Computed values

With AM05, we obtain for delafossite CuFeO2 (remark: without LO-TO splitting) a highest Γ-point phonon frequency of 673 cm⁻¹. In the lab, it shows a highest zone-centre phonon of 692 cm⁻¹ (delafossite 3R rhombohedral, single crystal, 300 K, polarized micro-Raman).
With BEEF-vdW, we obtain for monoclinic B2S3 a calculated smallest valence-to-conduction band separation at the same k-point of 2.58 eV.
With r2SCAN, we obtain for zircon-type HoPO4 a second-order elastic constant C33 of 388 GPa, a second-order elastic constant C44 of 79.9 GPa and a second-order elastic constant C66 of 19.6 GPa.
With vdW-DF2, we obtain for A15 Nb3Pb a total magnetic moment per atom of 0.00 Bohr magnetons per atom.
Calculations on Hg3AsS4Cl [P63mc] with r2SCAN+rVV10 yield a heat of formation of -0.34 eV per atom.
With HSE06+D3, we obtain for copper cadmium titanium oxide (Cu3CdTi4O12) [Im-3] a heat of formation of -2.23 eV per atom.
Calculations on skutterudite LaRu4P12 with revTPSS yield a K0 of 173 GPa. In the lab, it shows a bulk modulus of 170 GPa (synchrotron powder XRD in diamond anvil cell to 10 GPa).
With r2SCAN+rVV10, we obtain for mullite-type Bi2Ga4O9 an atomisation energy per atom of 4.75 eV per atom.
Calculations on orthorhombic CrB with revTPSS yield a lattice parameter a of 2.898 Å, a b of 7.785 Å and a lattice constant c of 2.897 Å. In experiments on it, a = 2.978, b = 7.87, c = 2.935 Å (on the paper's own axes).
Calculations on mercury chloride (HgCl2) [Pnma] with PBE (remark: it relaxed far from the starting structure) yield a volume per atom of 34.0 Å3/atom. Experiment gives it a volume of 27.37 Å³/atom (diffraction).
Calculations on orthorhombic KClO4 with revPBE+D3 yield a total (electronic + ionic) dielectric constant of 5.9. Experiment gives it a static permittivity of 5.9 (orthorhombic).
Calculations on half-Heusler LiZnN with r2SCAN yield an atomisation energy per atom of 3.00 eV per atom.
Calculations on PdH [Fm-3m] with OFR2 yield a K0 of 197 GPa. In experiments on PdH (Fm-3m), the bulk modulus is 159 GPa (X-ray diffraction to 100 GPa).
Calculations on CdO [Fm-3m] with BLYP yield a lattice parameter a of 4.833 Å. In the lab, it shows a = 4.695 Å (298 K).
With PBE0, we obtain for cubic pyrochlore Cd2Re2O7 a lattice parameter a of 10.209 Å. As measured, it has a = 10.223 Å (α-pyrochlore).
Calculations on C15 YFe2 with r2SCANh yield a heat of formation of 0.10 eV per atom.
Calculations on diamond-cubic Ge [Fd-3m] with optB86b-vdW yield an isotropic modulus of rigidity of 46.8 GPa, an effective isotropic Young modulus Y of 113 GPa, an isotropic transverse contraction ratio of 0.202, a second-order elastic constant C11 of 108 GPa, a second-order elastic constant C12 of 40.2 GPa and a second-order elastic constant C13 of 40.2 GPa. Measurements on Ge (Fd-3m) find a shear modulus of 54.6 GPa, a Young's modulus of 138 GPa, a Poisson's ratio of 0.27 (298 K), a C11 of 128.9 GPa (single crystal, 300 K) and a C12 of 48.3 GPa (single crystal, 298 K).
Calculations on ErBiW2O9 [Pnma] (on the r2SCAN structure) with HSE06 (remark: 4f levels left out) yield a calculated energy gap of 4.18 eV.
With revPBE+D3, we obtain for calcium tungsten oxide (CaWO4) [I41/a] a volume per atom of 13.2 Å3/atom. Experimentally, CaWO4 (I41/a) has a volume of 13.03 Å³/atom (diffraction).
With B3LYP, we obtain for yellow-phase CsSnI3 [Pnma] (on the r2SCAN+rVV10 structure) a calculated energy gap of 3.15 eV.
With AM05, we obtain for MAX-phase Ti2GaN a K0 of 172 GPa. In the lab, Ti2GaN (P63/mmc) shows a bulk modulus of 189 GPa (hexagonal, fit to compression data up to about 50 GPa).
With an optimally tuned hybrid with spin-orbit coupling, we obtain for lead copper oxide (PbCu2O2) [C2/c] (on the r2SCAN structure) a calculated energy gap of 1.70 eV. As measured, PbCu2O2 (C2/c) has a band gap of 1.7 eV (powder, optical measurement).
With HSEsol, we obtain for orthorhombic PdSe2 [Pbca] a highest zone-center phonon frequency with LO-TO splitting of 288 cm⁻¹.
Calculations on Sr3Cu2Sc2O5S2 [I4/mmm] with r2SCAN+D4 yield a lattice parameter a of 4.058 Å and a lattice constant c of 25.799 Å. Experiment gives Sr3Cu2Sc2O5S2 (I4/mmm) a = 4.076, c = 25.985 Å (diffraction).
With r2SCANh, we obtain for iridium selenide (IrSe2) [Pnma] (on the r2SCAN structure) a calculated smallest valence-to-conduction band separation at the same k-point of 1.04 eV.
Calculations on Mg3(BO3)2 [Pnnm] with RPBE yield a volume per atom of 9.9 Å3/atom. Experiment gives it a volume of 9.29 Å³/atom (diffraction).
With PBE, we obtain for BaCuSF [P4/nmm] a volume per atom of 19.4 Å3/atom.
With r2SCAN, we obtain for CsTmCdTe3 [Cmcm] a lattice parameter a of 4.490 Å, a b of 17.118 Å and a lattice constant c of 11.778 Å. Measurements on CsTmCdTe3 (Cmcm) find a = 4.457, b = 16.824, c = 11.696 Å (293 K, diffraction, on the paper's own axes).
Calculations on PbBrF [P4/nmm] with r2SCAN+D4 yield a second-order elastic constant C33 of 41.9 GPa, a second-order elastic constant C44 of 21.6 GPa and a second-order elastic constant C66 of 31.0 GPa.
With r2SCAN+D4, we obtain for Li2B4O7 [I41cd] a heat of formation of -2.61 eV per atom. In experiments on it, the formation enthalpy is -803.6 kcal/mol, or -2.681 eV/atom (polycrystal, 298 K, solution calorimetry).
Calculations on scandium silicide (Sc5Si3) [P63/mcm] with AM05 yield a volume per atom of 19.1 Å3/atom.
Calculations on CaCuP2O7 [P21/c] with HSEsol yield a lattice parameter a of 5.191 Å, a b of 7.995 Å, a lattice constant c of 13.178 Å and an angle between the a and c axes of 111.23 deg.